Task: estimate the r2SCAN+rVV10 result for K₂Ag₃Br₈ in C2/m.
Answer: principal EFG component V_zz at the K site 1.15 ×10²¹ V/m², K-site field-gradient asymmetry parameter 0.61, absolute value of eQV_zz/h at the potassium nucleus 1.67 MHz and highest ν_NQR(K) 0.886 MHz

Q: What does r2SCAN give for ScTi₂Pd₈ in C2/m?
A: The intensity reflection coefficient at 450 nm is 54 %, the intensity reflection coefficient at 550 nm is 54 %, the intensity reflection coefficient at 633 nm is 55 % and the intensity reflection coefficient at 650 nm is 55 %.

Q: What does r2SCAN give for FrCuInF₆ in Imma?
A: The energy separation to the next valence band of the same spin is 0.65 eV.

Task: estimate the r2SCAN+rVV10 result for Cs₂PdBr₄Cl₂ in I4/mmm.
Answer: m_e* (∥ ab) 0.49 m_e and electron effective mass along the c axis 1.4 m_e

Q: What does r2SCAN give for Hf₃NbAl₂ in P-3m1?
A: The formation energy from the elements is -0.33 eV atom⁻¹.

Q: What does r2SCAN give for RbK2PtO2 in Pnnm?
A: The minimum Pt–O interatomic distance is 1.94 Å, the minimum K–O interatomic distance is 2.56 Å and the minimum Rb–O interatomic distance is 3.01 Å.

Q: What does r2SCAN give for Ba₁₀SrCa₆ in C2/m?
A: The volume is 58.5 Å^3/atom.

Q: What does r2SCAN + SOC give for Fe₃Ni in P4/mmm?
A: The Ni orbital magnetic moment (spin quantization axis along c) is 0.065 μ_B and the m_L(Ni) with spins along the a direction is 0.060 μ_B.

Q: What does r2SCAN+rVV10 shifted to the HSE06 gap give for C15H13Br2ClN2O3 in P-1?
A: The refractive index at 589 nm for light polarized at 45° to b is 1.56, the n (λ = 589 nm, E at 38° to a) is 2.01 and the refractive index at 589 nm at 42° to the c axis is 2.24.

Q: What does r2SCAN give for K₂EuIO₆ in Fm-3m?
A: The ⟨V_Bader⟩(K) is 17.4 Å³, the ⟨V_Bader⟩(Eu) is 14.9 Å³, the ⟨V_Bader⟩(I) is 8.2 Å³ and the ⟨V_Bader⟩(O) is 14.4 Å³.

Task: estimate the r2SCAN result for La₂Cu₃InAl₄ in P-4m2.
Answer: lightness (L*) 78, redness (a*) 0.00, CIE b* -2 and CIE 1976 a,b chroma 2

Q: What does r2SCAN give for Zr₂IrPdCu₂Al₂ in P-4m2?
A: The Re(ε) at 633 nm is 5.9 and the imaginary part of the dielectric constant at a wavelength of 633 nm is 12.

Q: What does r2SCAN shifted to the HSE06 gap give for Fr2EuP2O7 in C2/c?
A: The n(0) is 1.67, the ε_inf is 2.79, the n at 589 nm is 1.69, the birefringence in the long-wavelength limit is 0.022, the birefringence (λ = 589 nm) is 0.021 and the lowest photon energy with direct absorption coefficient α_dir ≥ 1 μm⁻¹ is 3.70 eV.

Q: What does r2SCAN+rVV10 give for CeTe₂Br₂ in C2/m?
A: The effective mass of electrons in the layer plane is 3.7 m_e, the electron DOS effective mass is 5.1 m_e, the effective density of states at the conduction band edge at 300 K is 2.9e+20 cm^-3, the gap to the next-higher conduction band in the same spin channel is 0.27 eV, the m_h is 4.5 m_e and the hole effective mass parallel to the layers is 6.1 m_e.

Q: What does r2SCAN give for Hf₂RuSi₂ in P4/mbm?
A: The formation energy from the elements is -0.92 eV atom⁻¹.

Task: estimate the r2SCAN+rVV10 result for inverse perovskite Ba₃PbO in Pm-3m.
Answer: formation energy from the elements -1.65 eV atom⁻¹

Q: What does r2SCAN give for La₂Pt₃Zn₄In in P-4m2?
A: The density of states at the Fermi level with spin-orbit coupling is 0.54 per eV per atom.

Q: What does r2SCAN+U give for magnetoplumbite-type BaFe₁₂O₁₉?
A: The bulk/shear modulus ratio is 2.24, the longitudinal sound velocity is 7.43 km/s, the transverse speed of sound is 3.93 km/s, the Debye-averaged speed of sound is 4.40 km/s, the Debye temperature (Θ_D) is 589 K and the κ_L,min is 1.7 W/m-K.

Task: estimate the r2SCAN result for Ba₃Cu₂ in P4/mbm.
Answer: spectral position of the reflectivity minimum 420 nm and R_min at the reflectivity dip 42 %

Task: estimate the r2SCAN result for Cu6MnWSe8 in P-4m2.
Answer: net magnetic moment μ 0.19 μB per atom

Q: What does r2SCAN give for SrPdAu₄ in F-43m?
A: The Re(ε) at 633 nm is -10 and the imaginary part of the dielectric constant at a wavelength of 633 nm is 13.

Q: What does r2SCAN+rVV10 give for C₈H₇FO₂ in P2₁/c?
A: The formation energy from the elements is -0.37 eV atom⁻¹.

Task: estimate the r2SCAN result for YNiSiN in P4/nmm.
Answer: intensity reflection coefficient at 450 nm 30 %, intensity reflection coefficient at 550 nm 27 %, intensity reflection coefficient at 633 nm 23 % and intensity reflection coefficient at 650 nm 22 %

In the lab, K2CuNbS4 (Fddd) shows a volume of 26.50 Å³/atom (diffraction).
Task: estimate the r2SCAN+rVV10 result for K₂CuNbS₄ in Fddd.
Answer: volume 25.5 Å^3/atom

Q: What does r2SCAN+rVV10 give for Ag3NbSe4 in P-43m?
A: The volume is 28.7 Å^3/atom.

Q: What does HSE06 give for RaAl2S4 in Cccm?
A: The theoretical smallest direct gap is 4.88 eV, the theoretical energy gap including spin-orbit interaction is 4.82 eV and the theoretical lowest direct bandgap including spin-orbit interaction is 4.82 eV.

Task: estimate the r2SCAN result for Sc₄RhPd₃ in P4/mmm.
Answer: bulk modulus K 128 GPa

Q: What does r2SCAN give for Li₂MnHf₂Se₆ in C2/m?
A: The electron DOS effective mass is 1.2 m_e, the effective density of states at the conduction band edge at 300 K is 3.1e+19 cm^-3, the gap to the next-higher conduction band in the same spin channel is 0.01 eV, the m_h is 2.3 m_e, the m*_DOS,h is 3.3 m_e and the effective DOS N_v (T = 300 K) is 1.5e+20 cm^-3.

Task: estimate the r2SCAN+rVV10 result for Y₂ZrSe₅ in Cmcm.
Answer: electron DOS effective mass 1.6 m_e, effective density of states at the conduction band edge at 300 K 5.3e+19 cm^-3, energy distance from the lowest conduction band to the next 0.00 eV, m_h 0.54 m_e, m*_DOS,h 0.96 m_e and effective DOS N_v (T = 300 K) 2.3e+19 cm^-3

Q: What does r2SCAN give for CoPdAs in P4/nmm?
A: The Re(ε) at 633 nm is 3.0 and the imaginary part of the dielectric constant at a wavelength of 633 nm is 18.

Task: estimate the r2SCAN result for Sc₂Si₉B₃₆C in Cm.
Answer: volume 9.9 Å^3/atom

Task: estimate the r2SCAN result for BaGaN in Cm.
Answer: DOS at E_F 0.34 per eV per atom